Computed values

compound, space group, system, theory, volume [Å³/atom], observed
Co6CuRuAl4 intermetallic, #107, -, PET-OMat-S (machine-learned potential), 12, -
YZnIn2, C2/m, -, MACE-MPA-0 (machine-learned potential), 23, -
Hf5Zn intermetallic, #189, -, r2SCAN+SOC, 21, -
TaRu3 intermetallic, #194, -, HSE, 14, -
HfGeSi2O8, Immm, -, MS0, 9, -
silver silicide (Ag5Si), #38, -, AM05, 16, -
NiCoSi2, P21, -, r²SCAN, 11, -
alpha-cadmium diphosphide, -, uniaxially strained by -1% along [010], PBEsol+D3(BJ), 22, unstrained CdP2 (Pna21): volume = 23.07 Å³/atom (diffraction)
ordered In0.375Ga0.625Se0.625S0.375, #156, -, r2SCAN+D3(BJ), 25, -
Zr4Ta4Ag3Au, I4mm, -, r²SCAN, 19, -
EuZn, P4/mmm, -, LDA+U, 24, EuZn (Pm-3m): volume = 27.61 Å³/atom (diffraction)
LiZnNO4, I-4, -, HSE, 10, -
Mg2Bi2O7, C2/m, -, SCAN+rVV10, 15, -
orthorhombic barium difluoride, -, -, LDA, 17, BaF2 (Fm-3m): volume = 19.86 Å³/atom (diffraction)
niobium tungsten molybdenum silicide (NbW2MoSi8), #65, -, optB86b-vdW, 14, -
CaYS2, R-3m, -, GGA-PBEsol, 21, -
ZnSnAs2 (zinc tin diarsenide), #160, -, HISS+SOC, 25, ZnSnAs2 (I-42d): volume = 25.04 Å³/atom (diffraction)
ordered CdS0.25Se0.25Te0.5, #156, -, LDA, 29, -
Ga2In4P3As3, #156, -, vdW-DF3-opt2, 26, -
Sc2S2Te, #71, +1.5% (100) biaxial strain, PET-OMAD-S (machine-learned potential), 25, -
B20 cobalt monosilicide, #198, uniaxially strained by +3% along [111], GFN1-xTB (tight binding), 12, -
VAsP, #12, -, GGA-PBEsol, 15, -
scandium indium silver selenide (Sc3In2AgSe8), #160, -, BEEF-vdW, 27, -
K2Cs2OI2, #139, -, MACE-MPA-0 (machine-learned potential), 41, -
ScPdCuGe2, I-4m2, -2.4% biaxial strain in the (001) plane, SevenNet-l3i5 (machine-learned potential), 16, -
Sb2AsS2, #12, 2 GPa, rVV10, 24, Sb2AsS2 (C2/m) at ambient pressure: volume = 24.04 Å³/atom (diffraction)
platinum ruthenium nickel silicide (PtRuNi2Si2), #99, -, PET-OMat-S (machine-learned potential), 13, -
TiRu7 intermetallic, #42, -, TM, 14, -
TiAl3-type InPd3, -, 7.5 GPa, HSE, 15, -
indium zinc arsenide (InZnAs2), #10, -, HSE03, 22, -
TaPt2 intermetallic, #63, -, AM05, 16, volume = 15.90 Å³/atom (diffraction)
HfRuIrAl, F-43m, -, GGA-PBEsol, 15, -